DFT results

Compound & Symmetry & expt. & Theory & Calculated VBM–CBM gap [eV] \\
\hline
As2O3 & Pc & As2O3 (phase not stated): band gap = 4.0 eV & r2SCAN+D4 & 4.00 \\
N2IO6Br & P1 & - & rev-vdW-DF2 & 1.67 \\
LiNbOsSi & F-43m & - & PBE & 0.17 \\
Tl2Hg3Se4 & C2/c & optical gap = 1.57 eV (at an unstated temperature) & HSE06 & 1.77 \\